Calculated properties

hexagonal lanthanum tribromide (P63/m), under biaxial strain of -1.2% in the (0001) plane
functional: GGA-PBEsol
remark: without LO-TO splitting
highest phonon wavenumber at q = 0 (without LO–TO splitting): 159 cm⁻¹

fluorite ceric oxide
functional: GGA-PBE
remark: without LO-TO splitting
highest phonon wavenumber at q = 0 (without LO–TO splitting): 417 cm⁻¹
experiment: highest zone-centre phonon = 464 cm⁻¹ (cubic fluorite, ceramic, 300 K, Raman scattering)